First-principles data

Within r²SCAN+D3(BJ)-ATM, Ag1 Ca1 S3 Y1 in C2/m, No. 12 is found to have a mean atomic volume of 21.8 Å^3/atom. Cd1 Hg1 S1 Te1 in Pmm2, No. 25 ((001) biaxial strain, ε = -0.8%) was studied in GAM, where its calculated band gap Eg equals 0.00 eV. Cd1 Mg1 S1 Se1 in Pmm2, No. 25 (ε_biax = +1.6% in the (010) plane, all other strains zero) was studied in HSE06, where its calculated band gap Eg equals 2.57 eV. Au2 Bi1 Cs1 K3 Sb1 in Pm, No. 6 was studied in PBEsol, where its Hill-averaged shear modulus GH equals 6.93 GPa, its Young's modulus E in the Hill approximation equals 18.30 GPa, its maximum zone-centre vibrational frequency of the computational cell equals 173.1 cm-1, its excess enthalpy over a mechanical mixture of Pm CsK3Au2Sb2 and Pm CsK3Au2Bi2 equals 1.227 meV per atom, its polycrystalline Poisson's ratio ν (Hill average) equals 0.321 and its polycrystalline longitudinal sound velocity equals 2.150 km/s. Ga2 Rh1 in I4/mcm, No. 140 was studied in PET-OMAD-S (machine-learned potential), where its mean atomic volume equals 15.5 Å^3/atom. In2 Ti1 Y2 in Immm, No. 71 was studied in LDA (remark: doubtful: it includes the strain energy of another functional's geometry), where its formation energy from the elements equals -0.26 eV/atom. Within BLYP, In4GaAl3P8 in P-4m2 is found to have a reciprocal of the direction-averaged inverse hole effective mass of 0.193 m_e. In5 P4 Sb1 in Imm2, No. 44 ((100) biaxial strain, ε = -1.2%) was studied in r²SCAN, where its maximum first-shell In–neighbour separation r_max equals 2.780 Å and its relative change in the (100) interplanar spacing equals 0.843 %. HfS3 in P21/m was studied in LDA, where its mean atomic volume equals 19.2 Å^3/atom. Mo1 Si6 Ta1 Zr1 in P2, No. 3 was studied in r²SCAN, where its N(E) within ~0.2 eV of EF equals 0.273 states/eV per atom. Within HSE06, TaNbN in P4/nmm is found to have a mean atomic volume of 13.0 Å^3/atom. Al4P2AsSb in Amm2 (+0.75% biaxial strain in the (001) plane) was studied in GFN1-xTB (tight binding), where its ΔE vs. the undeformed cell equals 0.661 meV per atom and its average in-plane normal stress (+ tensile, − compressive) equals 0.638 GPa. As1 Ca2 Mg2 P2 Sb1 Sr2 in Cm, No. 8 was studied in r²SCAN+D3(BJ), where its calculated band gap Eg equals 1.19 eV. Cd1 Hg4 S5 in Imm2, No. 44 was studied in PET-OMat-S (machine-learned potential), where its lowest ω_opt(Γ) (< 0 if imaginary) equals 25.21 cm-1, its mean phonon thermal conductivity κph at a temperature of 300 K equals 0.987 W/mK and its average κL at 300 K (isotopically pure) equals 0.991 W/mK. Within HSE06, As1 In4 N1 P2 in R3m, No. 160 (at 6 GPa) is found to have a mean atomic volume of 22.0 Å^3/atom. ScSbSe3 in P21/m (-2% uniaxial strain along [100]) was studied in PET-OMAD-S+D3(BJ) (machine-learned potential) (remark: without LO-TO splitting), where its highest optical phonon frequency at Γ equals 268 cm-1. Within HSE12+SOC, As3 In4 N1 in Amm2, No. 38 is found to have a calculated band gap Eg of 0.00 eV. Within vdW-DF2, calcium metavanadate (CaV2O6) in C2/m, No. 12 (uniaxially strained by +1% along [001]) is found to have a ΔE vs. the undeformed cell of 0.139 meV per atom and an axial stress under uniaxial loading (tensile positive) of 0.593 GPa. Al3NP2 in P3m1 (at 5 GPa) was studied in PBEsol (remark: without LO-TO splitting), where its highest optical phonon frequency at Γ equals 693 cm-1. Within PBE0, O6 Pd2 Ti1 in P-31m, No. 162 (constrained to the ZrPd2O6 lattice) is found to have a calculated smallest valence-to-conduction band gap at the same k-point of 2.874 eV. Al1 Co2 Mn1 in P4/mmm, No. 123 was studied in PBEsol+SOC, where its magnetic moment equals 1.01 μB per atom. In the lab, Al1 Co2 Mn1 (L2_1 Heusler, Fm-3m) shows a saturation moment per atom of 1.01 μB. Within MACE-MPA-0 (machine-learned potential), Ba3Cu2Cd2As4 in P-3m1 is found to have a lowest ω_opt(Γ) (< 0 if imaginary) of 36.34 cm-1. TeO3 in R-3c (-1% biaxial strain in the (0001) plane) was studied in r²SCAN, where its mean atomic volume equals 11.3 Å^3/atom. When unstrained TeO3 (R-3c) is measured, the volume is 11.27 Å³/atom (diffraction). Within vdW-DF, trisodium vanadate (Na3VO4) in P-43m, No. 215 is found to have a lowest ω_opt(Γ) (< 0 if imaginary) of 128.6 cm-1. Within rSCAN, N3 Ti2 V2 in C2/m, No. 12 (remark: doubtful: it includes the strain energy of another functional's geometry) is found to have a formation energy from the elements of -1.56 eV/atom. Within PBEsol+DMFT, C1 Ga1 V2 in R3m, No. 160 is found to have a largest local d moment surviving at long times in the paramagnet of 0.129 μ_B, a largest equal-time local magnetic moment of any d shell of 1.792 μ_B and a m*/m_band of 1.209. Within PBEsol, Cs2Li2OIBr in I4mm (remark: doubtful) is found to have a reciprocal of the direction-averaged inverse hole effective mass of 1.417 m_e. magnesia (MgO) was studied in AM05, where its calculated band gap Eg equals 4.70 eV. In experiments on MgO (Fm-3m), the band gap is 7.8 eV (magnesia). SrMgPd2Ga in I-4m2 was studied in r²SCAN+rVV10, where its N(E) within ~0.2 eV of EF equals 0.437 states/eV per atom. Within HSE06, Hf1 Ru1 Ti1 Zn1 in I4/mmm, No. 139 (remark: without LO-TO splitting) is found to have a highest optical phonon frequency at Γ of 257 cm-1. Within PBEsol, MgNb2Ni3 in P4/mmm (+1.6% biaxial strain in the (001) plane) (remark: without LO-TO splitting) is found to have a highest optical phonon frequency at Γ of 286 cm-1. Within r²SCAN, Cd1 Se6 Zn5 in P3m1, No. 156 is found to have a static dielectric constant κ of 9.5.